{"compound": "Pt3Si2", "space_group": "Cmcm, no. 63", "method": "PET-OMat-S (machine-learned potential)", "cell volume per atom [Å3/atom]": 15.2}
{"compound": "Pb2CdSn2S5", "space_group": "R-3m, no. 166", "method": "HSE06 hybrid DFT", "computed VBM–CBM gap [eV]": 0.64}
{"compound": "SrCaPt3Zn", "space_group": "R3m", "system": "+1.5% uniaxial strain along [1-100]", "method": "LDA (VWN)", "electronic DOS in a window of about ±0.2 eV centered on the Fermi energy [states/eV per atom]": 0.295}
{"compound": "TaSbO5", "space_group": "P4/nmm, no. 129", "method": "DFT (PBEsol)", "electron effective mass m* [m₀]": 0.43}
{"compound": "InAl3P3Sb", "space_group": "Pmm2", "method": "HSE06 hybrid DFT", "remark": "doubtful: it includes the strain energy of another functional's geometry", "E_form [eV/atom]": -0.48}
{"compound": "Hg4SSe2Te", "space_group": "Cmmm, no. 65", "method": "HSE06 hybrid DFT", "cell volume per atom [Å3/atom]": 24.1}
{"compound": "RbAg2AuS2", "space_group": "C2/m", "system": "-0.8% biaxial strain in the (010) plane", "method": "DFT (PBEsol)", "ΔE vs. the undeformed cell [meV per atom]": 0.272, "mean biaxial stress (tension positive) [GPa]": -0.193}
{"compound": "KGaTe2", "space_group": "I-42d, no. 122", "method": "PET-MAD-S 1.6 (machine-learned potential)", "E_form [eV/atom]": -0.84}
{"compound": "LiTl", "space_group": "Pm-3m, no. 221", "method": "DFT (PBEsol)", "cell volume per atom [Å3/atom]": 20.0, "lab value": "volume = 20.32 Å³/atom (diffraction)"}
{"compound": "chalcopyrite MgGeP2", "system": "-2% (100) biaxial strain", "method": "DFT (PBEsol)", "computed VBM–CBM gap [eV]": 1.15, "lab value": "unstrained MgGeP2 (sphalerite, F-43m): band gap = 2.0 eV"}
{"compound": "Cd3HgSTe3", "space_group": "P3m1, no. 156", "system": "-1% axial strain in the [11-20] direction", "method": "DFT (PBEsol)", "ΔE vs. the undeformed cell [meV per atom]": 0.300, "uniaxial stress σ (positive in tension) [GPa]": -0.340}
{"compound": "Ta2MoSi2", "space_group": "P4/mbm", "method": "mBEEF", "E_form [eV/atom]": -0.41}